Calculated properties

[DFT-r2SCAN] double perovskite NaBa2IO6: ΔE for O2 release = 3.17 eV per molecule, mass loss as O2 in the first decomposition step = 12.3 %
[DFT-HSE06] KAuSe2 (P4/mbm): cell volume per atom = 28.6 Å^3/atom; vs lab value: volume = 27.16 Å³/atom (diffraction)
[DFT-r2SCAN] mackinawite (ferrous sulfide) (P4/nmm), no spin: cell volume per atom = 16.6 Å^3/atom; vs lab value: FeS (P4/nmm): volume = 16.98 Å³/atom (diffraction)
[DFT-r2SCAN] potassium tetrachloropalladate (K2PdCl4) (P4/mmm): cell volume per atom = 29.2 Å^3/atom; vs lab value: volume = 28.77 Å³/atom (diffraction)
[optB86b-vdW] LiHCl2 (P-421m): E_exf = 13.3 meV/Å^2
[DFT-PBE] lead(IV) chloride (PbCl4) (I-43m): net magnetization = 0.00 μB per atom
[r2SCAN+rVV10] Rb2OsF6 (P-3m1): maximum atomic magnetic moment μ_max = 0.99 μ_B, magnetization = 0.00 T, FM stabilisation energy against the most favourable competing order = -1 meV per magnetic atom
[DFT-r2SCAN] Fe2AsSe3 (C2/m): theoretical energy band gap = 0.34 eV
[r2SCAN+U+rVV10] RbV2Br7 (I41/amd): mass per unit volume = 4.39 g/cm³
[DFT-r2SCAN] BaLa2O4 (Fd-3m), no spin: ΔH_f = -3.41 eV per atom
[DFT-r2SCAN] KCaSb (P63/mmc): net magnetization = 0.00 μB per atom
[DFT-r2SCAN] MgV4O5 (I4/mmm): theoretical smallest valence-to-conduction band separation at the same k-point = 1.39 eV
[r2SCAN+U] Ni3Mn4O8 (R-3m): ΔH_f = -1.68 eV per atom
[r2SCAN+rVV10] AuMo2S4Br (Cmm2): elastic shear modulus = 21 GPa, modulus of elasticity = 55 GPa
[DFT-r2SCAN] Rb2TlPBr6 (Fm-3m): cell volume per atom = 35.8 Å^3/atom
[r2SCAN+D4] germanium tetrahydride (GeH4) (Imm2): cell volume per atom = 11.5 Å^3/atom
[DFT-r2SCAN] Fe2RhP (I-4): cell volume per atom = 12.4 Å^3/atom
[DFT-r2SCAN] LaAg (Cmcm): cell volume per atom = 28.7 Å^3/atom; vs lab value: LaAg (Pm-3m): volume = 26.58 Å³/atom (diffraction)
[DFT-r2SCAN] Ba4Ta2O9 (P321), no spin: cell volume per atom = 16.7 Å^3/atom; vs lab value: Ba4Ta2O9 (P63/m): volume = 17.83 Å³/atom (diffraction)
[DFT-r2SCAN] Mg2RhH5 (P4/nmm): ΔH_f = -0.38 eV per atom
[DFT-PBE] Mn5NiGa3 (C2/m): net magnetization = 1.17 μB per atom
[GW (G₀W₀@r2SCAN)] KNaS (Pnma): theoretical energy band gap = 4.68 eV
[DFT-r2SCAN] Pb6As2S11 (P-3): net magnetization = 0.00 μB per atom
[DFT-PBE] Cr4GaB4 (Immm): net magnetization = 0.00 μB per atom
[DFT-r2SCAN] MnCo4B2P (I4/mcm): mass per unit volume = 7.50 g/cm³, decomposition energy (negative if stable) = 102 meV per atom, E_coh = 5.02 eV per atom, total DOS at the Fermi energy = 0.40 per eV per atom
[DFT-r2SCAN] LiFe(CO3)2 (R-3): mass per unit volume = 3.29 g/cm³, E_coh = 5.52 eV per atom
[RPBE] Sr3CaHfO6 (R-3c), compare: mixture: V_0 (RPBE) = 16.12 Å^3/atom, formation energy computed using the RPBE functional = -2.822 eV per atom
[r2SCAN+rVV10] RbMn2AlO6 (Cmcm): elastic shear modulus = 41 GPa, modulus of elasticity = 104 GPa
[r2SCAN+D3] CuAuIBr (Cmme): mass per unit volume = 7.27 g/cm³, decomposition energy (negative if stable) = 62 meV per atom
[HSEsol] BiMg2O2(PO4) (Cmcm): ΔH_f = -2.44 eV per atom
[DFT-r2SCAN] Ta3WC4 (P3m1): ΔH_f = -0.49 eV per atom
[DFT-r2SCAN] NiRh2Sn2 (P-6m2): net magnetization = 0.00 μB per atom